At the DFT-PBEsol level, PtCuNb16 in Cmmm ((010) plane strained biaxially by +0.8%) shows a near-Fermi-level density of states (DOS, window half-width ≈ 0.4 eV) of 0.965 states/eV per atom, a strain energy Es of 1.571 meV atom⁻¹ and a mean biaxial stress (tension positive) of 1.732 GPa.
According to r2SCAN+SOC, ZrTa3Pt2Ge4 in Cm (+1% uniaxial strain along [001]) has a near-Fermi-level density of states (DOS, window half-width ≈ 0.2 eV) of 0.351 states/eV per atom.
According to PBEsol+DMFT, Co3FeSc2 in R-3m ((0001) plane strained biaxially by +0.8%) has a maximum long-time d-shell magnetic moment in the paramagnetic phase of 1.280 μ_B, a maximum equal-time d-shell moment of 2.096 μ_B and a m*/m_band of 2.209.
At the DFT (LDA) level, Rb2Pt3S4 in Fmmm (-2% biaxial strain in the (001) plane) shows a theoretical E_gap of 1.15 eV.
According to r2SCAN+rVV10, FeRuP4 in P2/m has an average electron effective mass of 1.14 m₀.
At the DFT-PBEsol level, TiZr2Ru4Ge2Si2 in Immm shows a lowest q = 0 optical phonon frequency ν_opt (minus sign if imaginary) of 103.5 cm-1.
In experiments on unstrained ZnTe (F-43m), the volume is 28.22 Å³/atom (diffraction). At the DFT (r2SCAN) level, zinc telluride (ZnTe) in P6422 ((10-10) plane strained biaxially by -2%) shows a volume of 25.3 Å^3/atom.
At the DFT-PBEsol level, MoTa4Si3 in I4/mcm shows a volume of 15.2 Å^3/atom.
In experiments on AuSb2 (Fm-3m), the volume is 24.57 Å³/atom (diffraction). At the DFT-PBEsol level, gold diantimonide (AuSb2) in Fm-3m shows a volume of 25.9 Å^3/atom.
According to DFT-PBEsol, ReMo3O12 in Im-3m has a crystal density of 5.106 g cm⁻³, an average nearest-neighbor distance of 1.883 Å, a unit-cell parameter a of 7.567 Å and a ⟨dNN⟩ (Mo site, 6-fold coordination) of 1.898 Å.
In the lab, Sr3V2O8 (R-3m) shows an optical gap of 3.85 eV (rhombohedral, fundamental absorption boundary, optical absorption). According to optB86b-vdW, Sr3V2O8 in R-3m has a theoretical E_gap of 3.63 eV.
At the DFT (LDA) level, VWCN in P3m1 (+1.6% uniaxial strain along [1-100], other dimensions held) shows a theoretical E_gap of 0.00 eV.
At the DFT (r2SCAN) level, sodium hexafluorotantalate (NaTaF6) in R-3m shows a median energy of optical excitations of 12.19 eV.
At the WC level, HgK2Rb2P2 in R-3m shows a theoretical E_gap of 0.88 eV.
According to M05, BaSiO3 in P212121 (-3.6% biaxial strain in the (100) plane) has a theoretical minimum vertical band gap of 7.984 eV.
At the DFT (r2SCAN) level, Cd12Ta in Im-3 shows a near-Fermi-level density of states (DOS, window half-width ≈ 0.4 eV) of 0.383 states/eV per atom.
At the DFT (r2SCAN) level, GaCuMg4 in I422 (6 GPa) shows a reflectivity R(λ = 589 nm) of 78.40 %, a refractive index n (λ = 589 nm) of 1.845, an absorption index k at 589 nm of 5.106, a refractive index n (λ = 193 nm) of 0.390 and an absorption index k at 193 nm of 1.749.
At the hybrid DFT (HSE06) level, AgRb5O2Te in P4/mmm shows a unit-cell parameter a of 5.672 Å, a lattice parameter c of 9.674 Å, a crystal density of 3.707 g cm⁻³ and an average nearest-neighbor distance of 2.674 Å.
At the DFT (r2SCAN) level, InTi5 in Cmmm (+1.5% uniaxial deformation along [010]) shows a near-Fermi-level density of states (DOS, window half-width ≈ 0.2 eV) of 1.266 states/eV per atom.
In the lab, unstrained SiC (6H, P63mc) shows an electron mass of 0.69 m_e. According to DFT (LDA), 6H-silicon carbide (+1.8% shear, axes [11-20] and [1-100]) has an average electron effective mass of 0.47 m₀.
According to PET-OMat-S (machine-learned potential), Nb3Mn in P4/nmm (remark: not the ground state) has an E_f of 0.06 eV atom⁻¹.
At the DFT (r2SCAN) level, BiLuO2 in R-3m shows a unit-cell parameter a of 3.434 Å, a lattice parameter c of 20.71 Å, a crystal density of 9.794 g cm⁻³ and an average nearest-neighbor distance of 2.285 Å.
According to hybrid DFT (HSE06), strontium metatantalate (SrTa2O6) in P4/mmm has a unit-cell parameter a of 3.929 Å, a lattice parameter c of 7.957 Å, a crystal density of 7.375 g cm⁻³ and an average nearest-neighbor distance of 2.044 Å.
At the DFT (r2SCAN) level, ZrSn2S4Te2 in P-3m1 (-2.25% uniaxial deformation along [11-20]) shows a theoretical E_gap of 0.00 eV.